Calculated properties

According to DFT-PBEsol, rhombohedral Al3 Cd1 Ga1 O8 Zn1 in R3m has a calculated widest gap in the density of states around E_F of 2.840 eV and a calculated HOMO-LUMO energy gap ΔE_HL of 2.840 eV.

At the hybrid DFT (HSE06) level, tetragonal CsPbI₃ (caesium lead triiodide) in I4/mcm shows a calculated widest gap in the density of states around E_F of 2.158 eV and a calculated HOMO-LUMO energy gap ΔE_HL of 2.158 eV.

At the hybrid DFT (HSE06) level, neutral Sn on the S site in a sheet of SnS₂ (stannic sulfide) (36-site supercell) (remark: doubtful) shows a calculated widest gap in the density of states around E_F of 0.795 eV.

At the DFT (r2SCAN) level, an O atom occupying a N lattice site (next to 3 Al and 1 In) in orthorhombic ordered In₀.₅Al₀.₅N in Pmn2₁ (dopant: O, 6.25%) shows a calculated widest gap in the density of states around E_F of 1.149 eV and a calculated HOMO-LUMO energy gap ΔE_HL of 0.000 eV. Experimentally, In0.5Al0.5N (alloy, wurtzite, P63mc) has an optical gap of 2.56 eV (film, sputtered on sapphire, degenerate n-type 10^20-10^21 cm-3, Burstein-Moss shifted).

At the hybrid DFT (HSE06) level, a neutral S-on-Hg antisite in HgZnS2 in R3m (28-atom cell) shows a calculated widest gap in the density of states around E_F of 1.140 eV, a calculated HOMO-LUMO energy gap ΔE_HL of 1.140 eV, a M_tot per cell of 2 μB and a largest single-site spin moment (m_max) of 0.544 μB.

At the hybrid DFT (HSE06) level, a neutral Mo vacancy in a sheet of ordered W₀.₅Mo₀.₅S₂ (36-site supercell) (remark: doubtful) shows a calculated widest gap in the density of states around E_F of 0.692 eV.

At the HSEsol level, a neutral O vacancy in layered LiCoO2 in R-3m (28-atom cell) shows a calculated widest gap in the density of states around E_F of 2.673 eV and a calculated HOMO-LUMO energy gap ΔE_HL of 2.673 eV.

At the HSE06@PBE level, hexagonal ordered W₀.₅Mo₀.₅Se₂ in P-6m2 shows a calculated widest gap in the density of states around E_F of 1.244 eV and a calculated HOMO-LUMO energy gap ΔE_HL of 1.244 eV. In experiments on W0.5Mo0.5Se2 (monolayer, P63/mmc), the optical gap is 1.65 eV (monolayer, 12 K, photoluminescence).

At the DFT-PBEsol level, orthorhombic ordered Ge₀.₅Si₀.₅O₂ in Pmn2₁ shows a calculated widest gap in the density of states around E_F of 2.900 eV and a calculated HOMO-LUMO energy gap ΔE_HL of 2.900 eV.

At the DFT (r2SCAN) level, Bi substituting for As (next to 1 Al and 3 Ga) in Ga2AlAs3 in Cm (under -1% of biaxial strain in the (001) plane, 1 in 15) shows a calculated widest gap in the density of states around E_F of 1.206 eV and a calculated HOMO-LUMO energy gap ΔE_HL of 1.206 eV.

According to DFT-PBEsol, a neutral Si vacancy in ZrSiC2 in R3m (28-atom cell) (remark: doubtful: the moment doesn't fit the electron count, so bands are partly filled on this k-mesh) has a calculated widest gap in the density of states around E_F of 0.520 eV and a calculated HOMO-LUMO energy gap ΔE_HL of 0.000 eV.

According to r2SCAN+D4, monoclinic Al1 As2 In4 P3 in Cm has a calculated widest gap in the density of states around E_F of 0.888 eV and a calculated HOMO-LUMO energy gap ΔE_HL of 0.888 eV.

At the DFT-PBEsol level, a Hf atom occupying a Pt lattice site in a sheet of PtSe₂ (platinum(IV) selenide) (substitution level 1/12) shows a calculated widest gap in the density of states around E_F of 1.056 eV and a calculated HOMO-LUMO energy gap ΔE_HL of 1.056 eV.

At the HSE06@PBE level, a neutral As-on-Al antisite (site 2 of 2) in In2Al2BAs5 in P1 (30-atom cell) shows a calculated widest gap in the density of states around E_F of 0.513 eV and a calculated HOMO-LUMO energy gap ΔE_HL of 0.513 eV.

At the PBE+D3(BJ) level, rhombohedral Bi1 S1 Sb3 Te5 in R3m shows a calculated widest gap in the density of states around E_F of 0.286 eV and a calculated HOMO-LUMO energy gap ΔE_HL of 0.286 eV.

At the hybrid DFT (HSE06) level, a N atom occupying a C lattice site (site 2 of 5) in trigonal SiC (carborundum) in P3m1 (substitution level 1/20) shows a calculated widest gap in the density of states around E_F of 1.838 eV and a calculated HOMO-LUMO energy gap ΔE_HL of 0.000 eV. When undoped SiC (4H, P63mc) is measured, the band gap is 3.25 eV (indirect).

According to DFT-PBE, monoclinic ordered Ge₀.₁Si₀.₉ in Cm has a calculated widest gap in the density of states around E_F of 0.574 eV and a calculated HOMO-LUMO energy gap ΔE_HL of 0.574 eV.

At the AM05 level, tetragonal magnesium gallium aluminum selenide (MgGaAlSe₄) in I-4 shows a calculated widest gap in the density of states around E_F of 2.319 eV and a calculated HOMO-LUMO energy gap ΔE_HL of 2.319 eV.

According to DFT (r2SCAN), a neutral N self-interstitial in trigonal gallium aluminum nitride (GaAl₂N₃) in P-3m1 (24-site supercell) has a calculated widest gap in the density of states around E_F of 2.945 eV and a calculated HOMO-LUMO energy gap ΔE_HL of 0.000 eV. Experiment gives GaAl2N3 (alloy, P63mc) a band gap of 4.87 eV (film, optical transmittance and reflectance).

According to vdW-DF-cx, a neutral N vacancy (site 2 of 4) in monoclinic Ge1 N4 Si2 in P2₁/m (28-site supercell) has a calculated widest gap in the density of states around E_F of 1.133 eV and a calculated HOMO-LUMO energy gap ΔE_HL of 0.000 eV.

According to DFT-PBEsol, a neutral Li vacancy (site 1 of 2) in Li4Cd2SiGeO8 in Pm (32-atom cell) has a calculated widest gap in the density of states around E_F of 2.615 eV and a calculated HOMO-LUMO energy gap ΔE_HL of 0.000 eV.

At the HSE06@PBE level, a neutral O self-interstitial in monoclinic Ge1 O8 Si2 Sn1 in C2 (24-site supercell) shows a calculated widest gap in the density of states around E_F of 4.401 eV and a calculated HOMO-LUMO energy gap ΔE_HL of 4.401 eV.

According to DFT (r2SCAN), a Ga atom occupying a Si lattice site (site 4 of 5) in monoclinic ordered Ge₀.₅Si₂.₅N₄ in Pm (dopant: Ga, 20%) has a calculated widest gap in the density of states around E_F of 3.769 eV and a calculated HOMO-LUMO energy gap ΔE_HL of 0.000 eV.

At the DFT (LDA) level, a Br atom occupying a Se lattice site (site 1 of 2) in trigonal Bi3 Se1 Te2 in P3m1 (substitution level 1/6) shows a calculated widest gap in the density of states around E_F of 0.285 eV and a calculated HOMO-LUMO energy gap ΔE_HL of 0.000 eV.

According to AM05, a neutral Cr vacancy in rhombohedral sodium chromium selenide (NaCrSe₂) in R-3m (28-site supercell) (remark: doubtful: the moment doesn't fit the electron count, so bands are partly filled on this k-mesh) has a calculated widest gap in the density of states around E_F of 0.525 eV and a calculated HOMO-LUMO energy gap ΔE_HL of 0.000 eV.

According to HSE06@PBE, Rb substituting for Cs in Cs2LiIrC6N6 in Fm-3m (1 in 4) has a calculated widest gap in the density of states around E_F of 6.437 eV and a calculated HOMO-LUMO energy gap ΔE_HL of 6.437 eV.

At the DFT-PBEsol level, neutral Sn on the Ge site (site 1 of 3) in monoclinic Ge3 N8 Si2 Sn1 in Pm (28-site supercell) shows a calculated widest gap in the density of states around E_F of 2.070 eV and a calculated HOMO-LUMO energy gap ΔE_HL of 2.070 eV.

According to HSE06@PBE, RbMgHBr2 in Pmmm has a calculated widest gap in the density of states around E_F of 5.183 eV and a calculated HOMO-LUMO energy gap ΔE_HL of 5.183 eV.

According to B3LYP, neutral Sn on the Pb site (site 3 of 3) in monoclinic Pb3 S4 Se1 Sn2 in Cm (30-site supercell) (remark: doubtful: the k-points may have missed a band edge, or a crossing of bands) has a calculated widest gap in the density of states around E_F of 1.141 eV and a calculated HOMO-LUMO energy gap ΔE_HL of 1.141 eV.

According to PBE0@PBE, Ge substituting for Si (next to 3 Si and 1 Sn) in SnSi3 in R3m (1 in 21) has a calculated widest gap in the density of states around E_F of 1.269 eV and a calculated HOMO-LUMO energy gap ΔE_HL of 1.269 eV.

According to HSE06@PBE, monoclinic Ag2 Ge1 S3 in Cm has a calculated widest gap in the density of states around E_F of 1.671 eV and a calculated HOMO-LUMO energy gap ΔE_HL of 1.671 eV. In experiments on Ag2 Ge1 S3 (Cmc21), the band gap is 1.98 eV (optical absorption edge).

According to HSE06@PBE, a neutral Se-on-Te antisite (site 2 of 3) in a sheet of Sb4SeTe5 (20-atom cell) has a calculated widest gap in the density of states around E_F of 0.888 eV and a calculated HOMO-LUMO energy gap ΔE_HL of 0.888 eV.